## ordered BeTe<sub>0.25</sub>S<sub>0.75</sub> [P-43m]
PET-OMAD-S (machine-learned potential) results
mean κ<sub>lat</sub> (T = 300 K): 46.78 W/m·K
isotopically pure lattice thermal conductivity κ<sub>pure</sub> at room temperature, averaged over x, y and z: 53.41 W/m·K

## rhombohedral Al<sub>4</sub>C<sub>3</sub>
PET-OMAD-S (machine-learned potential) results
mean κ<sub>lat</sub> (T = 300 K): 22.03 W/m·K
in-plane (⊥ c) lattice thermal conductivity at room temperature: 23.64 W/m·K
c-axis κ<sub>lat</sub> at room temperature: 18.80 W/m·K
isotopically pure lattice thermal conductivity κ<sub>pure</sub> at room temperature, averaged over x, y and z: 22.07 W/m·K

## cubic SrF<sub>2</sub>
GGA-PBEsol results
remark: doubtful
mean κ<sub>lat</sub> (T = 300 K): 8.870 W/m·K
isotopically pure lattice thermal conductivity κ<sub>pure</sub> at room temperature, averaged over x, y and z: 8.882 W/m·K
experimental value: thermal conductivity = 9.035 W/(m K) (300 K)

## ordered Mg<sub>0.5</sub>Zn<sub>0.5</sub>O [R-3m]
GGA-PBEsol results
remark: doubtful
mean κ<sub>lat</sub> (T = 300 K): 10.62 W/m·K
c-axis κ<sub>lat</sub> at room temperature: 9.040 W/m·K
isotopically pure lattice thermal conductivity κ<sub>pure</sub> at room temperature, averaged over x, y and z: 10.90 W/m·K

## zinc telluride ZnTe
GGA-PBEsol results
mean κ<sub>lat</sub> (T = 300 K): 22.33 W/m·K
isotopically pure lattice thermal conductivity κ<sub>pure</sub> at room temperature, averaged over x, y and z: 23.61 W/m·K
experimental value: thermal conductivity = 0.18 W/(cm K) (cubic, 300 K)

## cristobalite-type BPO<sub>4</sub> [I-4], under biaxial strain of -1.5% in the (100) plane
PET-OMAD-S+D3(BJ) (machine-learned potential) results
mean κ<sub>lat</sub> (T = 300 K): 49.77 W/m·K
in-plane (⊥ c) lattice thermal conductivity at room temperature: 52.58 W/m·K
c-axis κ<sub>lat</sub> at room temperature: 44.16 W/m·K
isotopically pure lattice thermal conductivity κ<sub>pure</sub> at room temperature, averaged over x, y and z: 50.03 W/m·K

## Al3 B1 P4 [P-43m]
GGA-PBEsol results
mean κ<sub>lat</sub> (T = 300 K): 65.08 W/m·K
isotopically pure lattice thermal conductivity κ<sub>pure</sub> at room temperature, averaged over x, y and z: 65.28 W/m·K

## TiSiO4 [I-4m2], +2.4% uniaxial strain along [110]
PET-OMat-S (machine-learned potential) results
mean κ<sub>lat</sub> (T = 300 K): 14.27 W/m·K
in-plane (⊥ c) lattice thermal conductivity at room temperature: 13.24 W/m·K
c-axis κ<sub>lat</sub> at room temperature: 16.34 W/m·K
isotopically pure lattice thermal conductivity κ<sub>pure</sub> at room temperature, averaged over x, y and z: 14.34 W/m·K

## B1 Ge1 Li1 O4 [I-4], under biaxial strain of +1.6% in the (001) plane
PET-OMat-S (machine-learned potential) results
mean κ<sub>lat</sub> (T = 300 K): 14.86 W/m·K
in-plane (⊥ c) lattice thermal conductivity at room temperature: 15.19 W/m·K
c-axis κ<sub>lat</sub> at room temperature: 14.19 W/m·K
isotopically pure lattice thermal conductivity κ<sub>pure</sub> at room temperature, averaged over x, y and z: 15.37 W/m·K

## half-Heusler VFeSb
PET-MAD-S 1.6 (machine-learned potential) results
mean κ<sub>lat</sub> (T = 300 K): 17.67 W/m·K
isotopically pure lattice thermal conductivity κ<sub>pure</sub> at room temperature, averaged over x, y and z: 17.79 W/m·K
experimental value: thermal conductivity = 13 W/(m K) (300 K)

## gallium nitride GaN
PET-MAD-S 1.6 (machine-learned potential) results
mean κ<sub>lat</sub> (T = 300 K): 205.9 W/m·K
in-plane (⊥ c) lattice thermal conductivity at room temperature: 207.3 W/m·K
c-axis κ<sub>lat</sub> at room temperature: 203.0 W/m·K
isotopically pure lattice thermal conductivity κ<sub>pure</sub> at room temperature, averaged over x, y and z: 280.6 W/m·K
experimental value: thermal conductivity = 210 W/(m K) (300 K), thermal conductivity = 2 W/(cm K), or 200 W/(m K) (single crystal, 1e+18 carriers per cm³, in the basal plane, 298 K, n-type, laser flash), thermal conductivity = 2 W/(cm K), or 200 W/(m K) (single crystal, 1e+18 carriers per cm³, along c, 298 K, n-type, laser flash)

## antifluorite Na<sub>2</sub>O
PET-MAD-S 1.6+D3(BJ) (machine-learned potential) results
remark: doubtful
mean κ<sub>lat</sub> (T = 300 K): 11.21 W/m·K
isotopically pure lattice thermal conductivity κ<sub>pure</sub> at room temperature, averaged over x, y and z: 11.22 W/m·K

## indium phosphide InP
PET-MAD-S 1.6 (machine-learned potential) results
mean κ<sub>lat</sub> (T = 300 K): 73.96 W/m·K
isotopically pure lattice thermal conductivity κ<sub>pure</sub> at room temperature, averaged over x, y and z: 74.69 W/m·K
experimental value: thermal conductivity = 68 W/(m K) (300 K, handbook value)

## SrMg2N2 [P-3m1], +0.8% uniaxial strain along [11-20]
PET-MAD-S 1.6 (machine-learned potential) results
mean κ<sub>lat</sub> (T = 300 K): 9.767 W/m·K
in-plane (⊥ c) lattice thermal conductivity at room temperature: 10.69 W/m·K
c-axis κ<sub>lat</sub> at room temperature: 7.931 W/m·K
isotopically pure lattice thermal conductivity κ<sub>pure</sub> at room temperature, averaged over x, y and z: 9.907 W/m·K

## zinc blende AlP
GGA-PBEsol results
mean κ<sub>lat</sub> (T = 300 K): 86.41 W/m·K
isotopically pure lattice thermal conductivity κ<sub>pure</sub> at room temperature, averaged over x, y and z: 86.41 W/m·K
experimental value: thermal conductivity = 90 W/(m K) (zincblende, 298 K)

## rock salt BaTe [Fm-3m], +1.5% axial strain in the [001] direction
PET-MAD-S 1.6 (machine-learned potential) results
mean κ<sub>lat</sub> (T = 300 K): 7.104 W/m·K
in-plane (⊥ c) lattice thermal conductivity at room temperature: 7.573 W/m·K
c-axis κ<sub>lat</sub> at room temperature: 6.165 W/m·K
isotopically pure lattice thermal conductivity κ<sub>pure</sub> at room temperature, averaged over x, y and z: 7.283 W/m·K